1. trigonal KNaAsH [P3m1]: DFT (PBEsol) lowest zone-center optical phonon frequency (negative if imaginary) 60.42 cm^-1
2. tetragonal LiCa2SbO [P4/mmm]: DFT (PBEsol) volume 19.3 Å³/atom
3. monoclinic CsLiHfBr4Cl2 [C2]: DFT (PBEsol) (remark: without LO-TO splitting) highest Γ-point phonon frequency 292 cm^-1
4. Sc2H2FBr3 [P3m1]: HSE06+BSE binding energy E_bind of the lowest momentum-direct exciton 0.700 eV, lowest bright exciton energy 3.387 eV, n at 589 nm including e–h interaction 2.411
5. trigonal SrZnCdF6 [P312]: r2SCAN meta-GGA volume 15.4 Å³/atom
6. tetragonal ordered AlP0.5Sb0.5 [I-42d]: DFT (PBEsol) volume 24.4 Å³/atom
7. triclinic ordered Mg0.2Zn0.8Te0.4Se0.6 [P1]: DD-RSH-CAM calculated band gap Eg 2.76 eV
8. trigonal ordered W0.5Mo0.5S0.25Se1.75 [P3m1]: rVV10 enthalpy of formation -0.57 eV per atom
9. orthorhombic OsOBr2 [Immm], using the OsOCl2 cell parameters: HISS+SOC calculated band gap Eg 0.00 eV
10. trigonal Pd2In3 [P-3m1], +1.2% [0001] uniaxial strain: BLYP mean density of states in a window of roughly ±0.2 eV centred on EF 0.302 states/eV per atom, uniaxial stress σ (positive in tension) 0.815 GPa
11. rhombohedral ordered Hg0.2Cd0.8S0.4Se0.6 [R3m]: r2SCAN meta-GGA enthalpy of formation -0.67 eV per atom
12. monoclinic NbAg3Au [Cm]: DFT (PBEsol) volume 16.8 Å³/atom
13. rhombohedral ordered In0.5Al0.5P [R3m], under biaxial strain of +1% in the (11-20) plane: DFT (PBEsol) elastic strain energy 2.116 meV/atom, mean in-plane stress (negative in compression) 1.476 GPa
14. inverse Heusler Mn2NiGa [F-43m]: r2SCAN meta-GGA (remark: without LO-TO splitting) highest Γ-point phonon frequency 259 cm^-1
15. monoclinic Y3LuSb2Te2 [Cm]: DFT (PBEsol) polycrystalline longitudinal sound velocity 4.063 km/s, polycrystalline transverse sound velocity 2.284 km/s, θD from the mean sound velocity 249.1 K
16. trigonal SrIr2O6 [P-31m], [11-20]–[1-100] shear strain: +3.6%: DFT (PBEsol) magnetic moment 0.02 μ_B/atom
17. monoclinic lutetium pyrogermanate [C2/m]: SCAN+rVV10 volume 13.5 Å³/atom [experimental value: Lu2Ge2O7 (P41212): volume 12.43 Å³/atom (diffraction)]
18. tetragonal Ba2ZnTe2F2 [P-4m2]: DFT (PBEsol) hole effective mass (harmonic mean over directions) 0.610 mₑ, arithmetic mean of the Voigt and Reuss shear moduli 23.70 GPa, VRH-averaged elastic modulus E 60.50 GPa, C11 89.31 GPa, C12 24.12 GPa
19. trigonal BaCa2MgSi2O8 [P-3]: DFT-LDA volume 11.9 Å³/atom [experimental value: volume 12.38 Å³/atom (diffraction)]
20. orthorhombic HgBe3S2Se2 [Cmm2]: HSE06 hybrid DFT enthalpy of formation -0.76 eV per atom
21. orthorhombic ordered Ta0.5Nb0.5Au4 [Cmmm]: PET-OMAD-S (machine-learned potential) volume 17.0 Å³/atom
22. monoclinic ordered Sr0.5Ca0.5Bi2O4 [Cm], +2.4% biaxial strain in (100), no Poisson relaxation: r2SCAN+D3(BJ) elastic strain energy 6.408 meV/atom, mean in-plane stress (negative in compression) 2.338 GPa
23. monoclinic CrIr3 [P2/m]: r2SCAN meta-GGA (remark: not the ground state) mass per unit volume 18.77 g/cm^3, average nearest-neighbor distance 2.692 angstrom, a 4.645 angstrom, lattice parameter b 2.721 angstrom, lattice parameter c 4.653 angstrom, angle β between the conventional lattice vectors a and c 109.0 deg
24. rhombohedral BSF [R3m]: ωB97X calculated band gap Eg 9.98 eV